compound	case	method	result	measured
ordered Hf₀.₂₅Ti₀.₇₅	(0001) slab, about 9 Å thick	GGA-PBEsol	unit-cell parameter a 5.959 Å; mean distance to the closest neighbouring atom 2.751 Å; thickness excluding van der Waals radii 6.876 Å	-
monoclinic HfO₂	-	r²SCAN	volume 12 Å^3/atom	volume 11.53 Å³/atom (diffraction)